DFT results

v2-sregTM run on P in P42/mnm finished: reflectance (589 nm) = 66.82 %, refractive index at a wavelength of 589 nm = 3.912, Im(ñ) at 589 nm = 4.799, refractive index at a wavelength of 193 nm = 1.078, Im(ñ) at 193 nm = 2.332 [observed: P (white, I-43m): refractive index 2.093 (at 657 nm)]
DFT (PBEsol) run on Ti5In in Cmmm, -0.75% uniaxial deformation along [010] finished: computed bandgap energy = 0.0 eV
HSE06 hybrid DFT run on CsRbHgTe in F-43m finished: mean atomic volume = 44 Å³ per atom
r2SCAN meta-GGA run on KAg3S2 in R-3m finished: electronic density of states near the Fermi level (within about 0.2 eV) = 0.060 states/eV per atom
rev-vdW-DF2 run on HfZr2NbSe8 in P2/m finished: mass density = 6.248 g/cm^3, ⟨d_NN⟩ = 2.655 Å, cell parameter a = 6.376 Å, b-axis lattice constant = 3.675 Å, unit cell dimension c = 12.31 Å, β angle of the conventional unit cell = 90.04 °
DFT (PBEsol) run on NbNi3Ge2 in P63/mmc finished: heat of formation = -0.4 eV atom⁻¹
DFT (PBEsol) run on Cd2SnZn2Te5 in Cm finished: cell parameter a = 7.918 Å, b-axis lattice constant = 22.73 Å, unit cell dimension c = 4.438 Å, mass density = 5.583 g/cm^3, ⟨d_NN⟩ = 2.709 Å
r2SCAN meta-GGA run on SrNiSn3 in I4mm finished: mean atomic volume = 25 Å³ per atom [observed: volume 24.44 Å³/atom (diffraction)]